Crystal & Space group & System & experiment & Method & Remark & Result \\
\hline
Ba3Zn3Ga & P-1 & K substituting for Ba (7-fold site), 1 in 12 & - & HSE06 & doubtful: it relaxed to a cell whose proportions differ from the given one's by over 8% & D(E) averaged from about 0.4 eV below to about 0.4 eV above E$_{F}$ 0.667 states/eV per atom \\
NaMoF$_{6}$ (001) & Fm-3m & 8.4 Å film & - & r²SCAN+rVV10 & - & ionisation energy 6.01 eV \\
Li$_{3}$SmBi$_{2}$ & P-3m1 & - & a = 4.64, c = 7.362 Å (200 K, diffraction) & PBEsol & - & cell parameter a 4.682 Å; lattice parameter c 7.303 Å; crystal density 7.058 g/cc; average distance from each atom to its closest neighbor 2.895 Å; shortest interatomic distance 2.796 Å \\
NdAl3B4O12 & R32 & point defect Va(Al)^0, 40-atom supercell, referenced to the pure elements & - & PBEsol & - & E$_{f}$ 11.81 eV \\
ordered Ag$_{6}$Sn$_{0.5}$Ge$_{0.5}$SO$_{8}$ & I-4m2 & - & - & MACE-MPA-0 (machine-learned potential) & - & shear modulus (VRH average) 19.33 GPa; Young's modulus (Voigt–Reuss–Hill average) 52.23 GPa; highest phonon frequency at q = 0 for the cell used in the calculation 964.2 cm-1; formation energy referenced to the I41/amd phases of Ag$_{6}$GeSO$_{8}$ and Ag$_{6}$SnSO$_{8}$ 0.547 meV/atom; isotropic Poisson ratio (VRH) 0.351; isotropic aggregate V$_{P}$ 3.670 km s⁻¹ \\
ordered InP$_{0.25}$As$_{0.25}$Sb$_{0.5}$ & Amm2 & - & - & r²SCAN & - & V/N 31.0 Å^3/atom \\
ordered In$_{0.25}$Ga$_{0.75}$S & R3m & neutral S self-interstitial, 32-atom cell, from the pure elements & - & PET-MAD-S 1.6+D3(BJ) (machine-learned potential) & - & E$_{f}$ 1.84 eV \\
ordered Mg$_{0.5}$Cd$_{0.5}$S$_{0.5}$Se$_{0.5}$ (110) & P4/mmm & 8.2 Å film & - & PBEsol & - & specific surface energy 0.35 J m-2 \\
LuScO2 & R-3m & (11-20) surface, 6.9 Å film & - & LDA & doubtful: it includes the strain energy of another functional's geometry & specific surface energy 1.23 J m-2 \\
GeBiSbTe4 & P2 & neutral Bi-on-Te antisite (next to 1 Bi, 1 Ge and 2 Sb), 28-atom cell, from the pure elements & - & PET-OMAD-S (machine-learned potential) & - & E$_{f}$ 0.45 eV \\
ordered W$_{0.5}$Mo$_{0.5}$Pt & P4/mmm & Au dopant on a Pt site, 1 in 16 & - & r²SCAN+D3(BJ) & - & D(E) averaged from about 0.4 eV below to about 0.4 eV above E$_{F}$ 0.721 states/eV per atom \\
2H-barium nickel trioxide & - & Cu dopant on a Ni site, 1 in 6 & - & M06-SX & doubtful & calculated maximum bandgap in the neighbourhood of the Fermi energy 1.522 eV \\